Simulation summary

| Crystal | Symmetry | System | Functional | Remark | Result | experimental value |
|---|---|---|---|---|---|---|
| Ti5Al11 | P4mm, No. 99 | +1.2% uniaxial strain parallel to [110] | EAM (force field) | - | volume 16.7 Å³ per atom | - |
| Ru3Ge4 | C2/m, No. 12 | constrained to the Ni3Ge4 lattice | DFT-PBEsol | - | density of states within about 0.2 eV of the Fermi level 0.565 states/eV per atom | - |
| L10 PtFe | P4/mmm | +1.6% biaxial strain in the (001) plane, other dimensions held | r2SCAN+rVV10 | not the ground state | net moment 0.00 μB per atom | unstrained PtFe (P4/mmm): net moment 1.7 μB/atom |
| TaCoAg2Al4 | P4/mmm, No. 123 | - | MS-PBEl | - | density of states within about 0.2 eV of the Fermi level 0.351 states/eV per atom; spin polarisation near the Fermi level -25.73 %; largest spin moment on one atom 1.590 μB | - |
| SrMnPtAs2 | F222, No. 22 | - | MACE-MPA-0 (machine-learned potential) | - | shear modulus (Hill average) 21.62 GPa; Young's modulus (Hill average) 57.45 GPa; highest zone-centre vibration of the computed cell 177.7 cm⁻¹; Poisson's ratio (Hill average) 0.329; longitudinal speed of sound in a polycrystal 3.312 km/s; transverse speed of sound in a polycrystal 1.673 km/s | - |
| BaSrScBiO6 | R3, No. 146 | - | DD-r2SCANH | - | calculated smallest direct gap 4.407 eV | - |
| La3S4 | I-43d, No. 220 | - | MACE-MPA-0 (machine-learned potential) | - | energy of formation -2.21 eV per atom | formation enthalpy -401 kcal/mol (298 K) |
| Ta2CrFe | P4/mmm, No. 123 | - | DFT-r2SCAN | doubtful: the run may have ended in a false, metastable or unconverged electronic or spin state | density of states within about 0.4 eV of the Fermi level 0.672 states/eV per atom; spin polarisation near the Fermi level 3.69 %; largest spin moment on one atom 1.454 μB; energy relative to the Fm-3m order -9.395 meV/atom | - |
| TaAg3 | P-6m2, No. 187 | - | DFT-r2SCAN | - | bulk modulus 128 GPa | - |
| Pt4Zn3Al | I4/mmm | - | DFT-PBEsol | - | calculated band gap 0.00 eV | - |
| ErFeC2 | Amm2, No. 38 | - | PBEsol+SOC | - | density of states within about 0.2 eV of the Fermi level 1.933 states/eV per atom; largest spin moment on one atom 2.438 μB; largest orbital moment on one atom, in size 3.711 μB | - |
| Zn2STe | I-42d | - | GW (G0W0@HSE06) | - | calculated band gap 2.99 eV | ZnS0.5Te0.5 (alloy): band gap 2.36 eV |
| LuTe | P6_3/mmc, No. 194 | - | DFT-PBEsol | - | energy of formation -1.16 eV per atom | - |
| CaMgZr2O6 | Pmn2_1, No. 31 | - | DFT-PBEsol | - | hole mass (harmonic mean over directions) 0.880 m_e | - |
| r-TiAl2 | - | - | PET-OMAD-S (machine-learned potential) | - | volume 15.6 Å³ per atom | TiAl2 (Cmmm): volume 16.09 Å³/atom (diffraction) |
| Rh6PdCu | C2/m, No. 12 | - | DFT-PBEsol | - | energy of formation 0.06 eV per atom | - |
| MgCu2O3 | Cmmm, No. 65 | - | HISS | - | density of states within about 0.2 eV of the Fermi level 0.278 states/eV per atom | - |
| MgY2O4 | Cmce, No. 64 | - | vdW-DF3-opt2 | - | mean electron mass 1.10 electron masses | - |
| NaLiZnS2 | P3m1, No. 156 | - | DFT-HSE06 | - | mean electron mass 0.23 electron masses | - |
| cubic CaVO3 | Pm-3m | - | LDA+U | - | calculated band gap 0.00 eV | - |
| Y4SnSbS2 | P2/m, No. 10 | -0.8% (010) biaxial strain | DFT-HSE06 | - | calculated band gap 0.00 eV | - |
| SbP3Se6 | P21/m | - | rev-vdW-DF2 | - | volume 24.1 Å³ per atom | - |
| ScPt2Cd | P4/mmm, No. 123 | - | MACE-MPA-0 (machine-learned potential) | - | lowest optical phonon at the zone centre (negative if imaginary) 89.17 cm⁻¹ | - |
| VRuIrSi3 | Pmm2, No. 25 | - | DFT-PBEsol | - | energy of formation -0.45 eV per atom | - |
| Nb3Si5C8 | P3m1, No. 156 | under 6 GPa | DFT-r2SCAN | - | lattice constant a 3.154 Å; lattice constant c 21.39 Å; density 4.643 g/cm³; mean distance to the nearest neighbour 1.919 Å; shortest distance from Nb to its first shell of neighbours 2.016 Å; longest distance from Nb to its first shell of neighbours 2.190 Å | - |
| C7H3ClN2O2 | P-1 | +0.75% biaxial strain in the (001) plane | HSE06+D3 | - | calculated smallest direct gap 3.907 eV; hole mass (harmonic mean over directions) 3.271 m_e; energy relative to the unstrained cell -0.110 meV/atom; mean in-plane stress, positive in tension 0.141 GPa | - |
| PdCo2RhO6 | R3, No. 146 | R3 atomic arrangement with 50% mixed pairs | DFT-r2SCAN | - | largest spin moment on one atom 2.340 μB | - |
| Mo3Pt5 | Pmm2, No. 25 | +1.2% uniaxial strain parallel to [100] | DFT-HSE06 | - | density of states within about 0.2 eV of the Fermi level 0.620 states/eV per atom | - |
| IrRu4Ag | P3m1, No. 156 | - | DFT-r2SCAN | - | elastic constant C33 430.1 GPa; elastic constant C44 67.85 GPa; Poisson's ratio (Hill average) 0.305; longitudinal speed of sound in a polycrystal 5.569 km/s; transverse speed of sound in a polycrystal 2.948 km/s; elastic Debye temperature 404.9 K | - |
| Cs2NaIrCl6 | Fm-3m, No. 225 | - | SevenNet-l3i5 (machine-learned potential) | - | bulk modulus 20 GPa | - |
| h-BN | - | +1% uniaxial strain parallel to [1-100] | non-SCC DFTB+LJ (tight binding) | - | mean electron mass 0.57 electron masses | - |
| Co6Al | R-3, No. 148 | under 1.5 GPa | PBEsol+DMFT | - | calculated band gap 0.00 eV | - |